Computed values

marcasite-type osmium diantimonide
functional: r2SCAN meta-GGA
theoretical energy gap: 0.50 eV
experiment: band gap = 0.21 eV (powder, 298 K, diffuse reflectance)

VLa2LiO6 in P-1, no. 2
functional: r2SCAN meta-GGA
theoretical energy gap: 3.32 eV

TaLiCs2O4 in Pca2_1, no. 29
functional: r²SCANh
theoretical energy gap: 5.89 eV

NbTi7N8 in R-3m, no. 166
functional: r2SCAN meta-GGA
theoretical energy gap: 0.00 eV

AlCl3 (aluminium chloride) in R-3c, no. 167
functional: r2SCAN meta-GGA
theoretical energy gap: 4.08 eV

O3-TiNaO2
functional: r2SCAN meta-GGA
theoretical energy gap: 0.00 eV

VKCl6 in R-3, no. 148
functional: HSE06 hybrid DFT
theoretical energy gap: 1.90 eV

BaTa2O6 (barium metatantalate) in P-31m, no. 162
functional: r²SCANh
theoretical energy gap: 5.76 eV
experiment: BaTa2O6 (orthorhombic): band gap = 4.1 eV